DFT results

With GGA-PBEsol, we obtain for GaScAl₂O₆ (No. 146) a hole mass (harmonic mean over directions) of 1.661 m_e.
With MACE-MPA-0 (machine-learned potential), we obtain for Li2MnF6 (P42/mnm) (-2.4% biaxial strain in the (001) plane) a volume of 10.5 Å³ per atom. Experimentally, unstrained Li2MnF6 (P-3m1) has a volume of 10.44 Å³/atom (diffraction).